Mn3B4 (Immm): theory against experiment

Resistivity at 300 K. Calculations give 33.83 μΩ cm with phonons alone in PBEsol, with the spins held in order, at 300 K and 34 μΩ cm with DFT (PBEsol). Measurements give 62 μΩ cm (293 K).

Volume. Calculations give 8.97 Å³/atom with HSE06 hybrid DFT, 7.83 Å³/atom with vdW-DF-cx, 7.47 Å³/atom with DFT-LDA, 8.036 Å³/atom with SevenNet-l3i5 (machine-learned potential), 8.78 Å³/atom with PBE0, 8.13 Å³/atom with r2SCAN meta-GGA, 8.038 Å³/atom with SevenNet-0 (machine-learned potential), 8.5 Å³/atom with LAK, 8.15 Å³/atom with RPBE, 7.72 Å³/atom with DFT (PBEsol), 7.54 Å³/atom with MACE-MPA-0 (a learned potential that was trained on PBE), at its own relaxed structure and not DFT's, 8.08 Å³/atom with r2SCAN+rVV10, 7.99 Å³/atom with rVV10 and 7.95 Å³/atom with DFT (PBE). Measurements give 8.24 Å³/atom (diffraction).

Lattice thermal conductivity at 300 K. Calculations give 60 W/(m K) with r2SCAN meta-GGA. In the lab it is 8.6 W/(m K) (thermal conductivity) and 8.58 W/(m K) (thermal conductivity).